First-principles data

At the HSE12s level, Hf3TiPd2 (space group P4mm) (-1.6% biaxial strain in the (001) plane) shows a volume of 18.4 Å³/atom.
At the DFT-r2SCAN level, Ga1 In1 N4 Sn1 Zn1 (space group #6) shows a volume of 13.5 Å³/atom.
At the HSEsol level, intermetallic Co$_{7}$In (space group #225) shows a volume of 12.1 Å³/atom.
At the PET-OMat-S (machine-learned potential) level, HfTa3Si2 (space group Fmm2) shows a volume of 16.7 Å³/atom.
According to DFT-HSE06, Ta2Pd3Ru3Si4 (space group I4/mmm) has a volume of 13.8 Å³/atom.
According to DFT-r2SCAN, calcium magnesium nitride (space group #164) (uniaxially strained by -0.75% along [0001]) has a volume of 13.0 Å³/atom.
At the DFT-PBEsol level, magnesium cadmium sulfide (MgCdS$_{2}$) (space group #156) shows a volume of 23.7 Å³/atom.
At the DFT-r2SCAN level, strontium copper sulfide (SrCu$_{2}$S$_{2}$) (space group #139) shows a volume of 17.8 Å³/atom.
According to DFT (LDA), CdZn3SeTe3 (space group Amm2) has a volume of 27.4 Å³/atom.
According to SG4, B2AsN (space group P-4m2) has a volume of 9.4 Å³/atom.
At the SevenNet-0 (machine-learned potential) level, intermetallic Nb$_{2}$Cu (space group #69) shows a volume of 16.3 Å³/atom.
At the DFT-PBEsol level, Cd2 Hg1 S1 Se2 (space group #8) shows a volume of 27.2 Å³/atom.
According to r²SCAN+rVV10, rubidium hexafluoroiridate(V) (space group #166) has a volume of 15.6 Å³/atom.
According to TM, potassium yttrium sulfide (KYS$_{2}$) (space group #164) has a volume of 25.7 Å³/atom. Experimentally, KYS2 (R-3m) has a volume of 25.54 Å³/atom (293 K, diffraction).
According to r²SCAN+rVV10, In4 La4 S1 Se1 (space group #12) has a volume of 28.4 Å³/atom.
At the DFT-PBEsol level, As1 In4 P1 Sb2 (space group #160) shows a volume of 30.6 Å³/atom.
At the DFT-PBEsol level, gallium sesquisulfide (space group #60) shows a volume of 17.4 Å³/atom. Experiment gives Ga2S3 (Cc) a volume of 21.34 Å³/atom (294 K, diffraction).
At the DFT-r2SCAN level, Sc2BiSbO8 (space group Immm) shows a volume of 12.3 Å³/atom.
At the PET-OMat-S (machine-learned potential) level, Hg2 S1 Te6 Zn5 (space group #160) shows a volume of 30.2 Å³/atom.
According to DFT-PBEsol, bixbyite indium sesquioxide has a volume of 13.1 Å³/atom. Experiment gives In2O3 (Ia-3) a volume of 12.94 Å³/atom (diffraction).
According to DFT-r2SCAN, lithium silver iodide (LiAg$_{3}$I$_{4}$) (space group #121) (+3% (001) biaxial strain) has a volume of 35.1 Å³/atom.
At the CHGNet 0.3.0 (machine-learned potential) level, wurtzite beryllia (uniaxially strained by -1% along [1$\bar{1}$00]) shows a volume of 7.0 Å³/atom. In experiments on unstrained BeO (P63mc), the volume is 6.90 Å³/atom (diffraction).
At the SevenNet-l3i5+D3(BJ) (machine-learned potential) level, Ga2TeSe (space group R3m) (-1.5% biaxial strain in the (0001) plane) shows a volume of 27.3 Å³/atom.
According to DFT-HSE06, Bi1 Na2 Se1 Te3 Y1 (space group #6) has a volume of 30.9 Å³/atom.